Calculated properties

[SevenNet-l3i5 (machine-learned potential)] GdTeSe2O (space group P4/nmm, #129) (remark: without LO-TO splitting): highest-frequency Γ mode without LO–TO splitting = 432 cm^-1
[PET-MAD-S 1.6 (machine-learned potential)] Ba2LiCu (space group P4/mmm, #123) (remark: without LO-TO splitting): highest-frequency Γ mode without LO–TO splitting = 220 cm^-1
[DFT (r2SCAN)] Nb5VMo2 (space group C2), -4.5% uniaxial strain along [100], other dimensions held (remark: without LO-TO splitting): highest-frequency Γ mode without LO–TO splitting = 270 cm^-1
[DFT (r2SCAN)] ZrNbCN (space group P4/mmm, #123) (remark: without LO-TO splitting): highest-frequency Γ mode without LO–TO splitting = 577 cm^-1
[DFT (r2SCAN)] SrPdPt2O6 (space group Cmmm, #65), (100)-plane biaxial strain: +3% (remark: without LO-TO splitting): highest-frequency Γ mode without LO–TO splitting = 669 cm^-1
[DFT (r2SCAN)] rhombohedral Al4C3 (space group R-3m, #166), uniaxial strain ε = -1.5% along [1-100] (remark: without LO-TO splitting): highest-frequency Γ mode without LO–TO splitting = 885 cm^-1 [experiment: Al4C3 (R-3m): highest zone-centre phonon 864 cm⁻¹ (the highest of six Raman-active modes, at room temperature, by Raman spectroscopy, on a powder)]
[DFT (PBEsol)] Ni3Sn4 (space group C2/m, #12), +1.2% [010]/[100] shear strain (remark: without LO-TO splitting): highest-frequency Γ mode without LO–TO splitting = 247 cm^-1
[DFT (r2SCAN)] ReNi8 (space group I4/mmm) (remark: without LO-TO splitting): highest-frequency Γ mode without LO–TO splitting = 299 cm^-1
[DFT (r2SCAN)] K2PtTe2 (space group Cmc21, #36) (remark: without LO-TO splitting): highest-frequency Γ mode without LO–TO splitting = 179 cm^-1
[r2SCAN+D3(BJ)-ATM] YAlPAs (space group R3m, #160) (remark: without LO-TO splitting): highest-frequency Γ mode without LO–TO splitting = 431 cm^-1
[hybrid DFT (HSE06)] NiZnSi (space group Pmmm, #47) (remark: without LO-TO splitting): highest-frequency Γ mode without LO–TO splitting = 397 cm^-1
[DFT-LDA] HgPtCl6 (space group C2/m, #12) (remark: without LO-TO splitting): highest-frequency Γ mode without LO–TO splitting = 342 cm^-1
[PET-OMat-S (machine-learned potential)] Ti2RhPtPb2 (space group P-6m2, #187) (remark: without LO-TO splitting): highest-frequency Γ mode without LO–TO splitting = 195 cm^-1
[DFT (PBEsol)] Pd4SiGe (space group Imma) (remark: without LO-TO splitting): highest-frequency Γ mode without LO–TO splitting = 408 cm^-1
[hybrid DFT (HSE06)] Al3W2Mo (space group P2/m, #10) (remark: without LO-TO splitting): highest-frequency Γ mode without LO–TO splitting = 370 cm^-1
[DFT (PBEsol)] Sc3C (space group R-3m, #166) (remark: without LO-TO splitting): highest-frequency Γ mode without LO–TO splitting = 484 cm^-1
[MACE-MPA-0+D3(BJ) (machine-learned potential)] Li2TeI6 (space group P-31m, #162) (remark: without LO-TO splitting): highest-frequency Γ mode without LO–TO splitting = 226 cm^-1
[DFT (PBEsol)] Au2ZnSnTe4 (space group I-4, #82) (remark: without LO-TO splitting): highest-frequency Γ mode without LO–TO splitting = 175 cm^-1
[DFT (r2SCAN)] Tl2SnTe (space group I-42d) (remark: without LO-TO splitting): highest-frequency Γ mode without LO–TO splitting = 160 cm^-1
[hybrid DFT (HSE06)] CaAgZnSi2 (space group I-4m2, #119) (remark: without LO-TO splitting): highest-frequency Γ mode without LO–TO splitting = 464 cm^-1
[MACE-MPA-0 (machine-learned potential)] Ge2C (space group I-4m2, #119) (remark: without LO-TO splitting): highest-frequency Γ mode without LO–TO splitting = 539 cm^-1
[DFT (r2SCAN)] Sn2ClF5 (space group I4mm) (remark: without LO-TO splitting): highest-frequency Γ mode without LO–TO splitting = 545 cm^-1
[rVV10] Ge3S4Te2 (space group P-3m1, #164) (remark: without LO-TO splitting): highest-frequency Γ mode without LO–TO splitting = 347 cm^-1
[DFT (PBEsol)] Sr2NbO4 (space group I4/mmm, #139) (remark: without LO-TO splitting): highest-frequency Γ mode without LO–TO splitting = 636 cm^-1
[DFT (PBEsol)] InGa2P3 (space group Cmc21, #36), ε_biax = +2.4% in the (100) plane, all other strains zero (remark: without LO-TO splitting): highest-frequency Γ mode without LO–TO splitting = 352 cm^-1
[PET-OMAD-S (machine-learned potential)] BeAg2GeTe3Se (space group P1, #1), ε_biax = +3% in the (001) plane, all other strains zero (remark: without LO-TO splitting): highest-frequency Γ mode without LO–TO splitting = 426 cm^-1
[DFT (PBEsol)] Na2PtS2 (space group Immm, #71) (remark: without LO-TO splitting): highest-frequency Γ mode without LO–TO splitting = 354 cm^-1
[SevenNet-0 (machine-learned potential)] Ga5AlP2As4 (space group R3, #146), uniaxial strain ε = +3.6% along [1-100] (remark: without LO-TO splitting): highest-frequency Γ mode without LO–TO splitting = 364 cm^-1
[hybrid DFT (HSE06)] Cd3SnSe4 (space group I-42m, #121), ε = +2% along [100], all other strain components zero (remark: without LO-TO splitting): highest-frequency Γ mode without LO–TO splitting = 164 cm^-1
[DFT (PBEsol)] MgZnSe2 (space group P3m1) (remark: without LO-TO splitting): highest-frequency Γ mode without LO–TO splitting = 292 cm^-1
[PET-OMAD-S+D3(BJ) (machine-learned potential)] CsMgAgS2 (space group Cmme), -3% biaxial strain in the (010) plane (remark: without LO-TO splitting): highest-frequency Γ mode without LO–TO splitting = 422 cm^-1
[DFT (r2SCAN)] FePtCoNi5 (space group P4/mmm, #123) (remark: without LO-TO splitting): highest-frequency Γ mode without LO–TO splitting = 279 cm^-1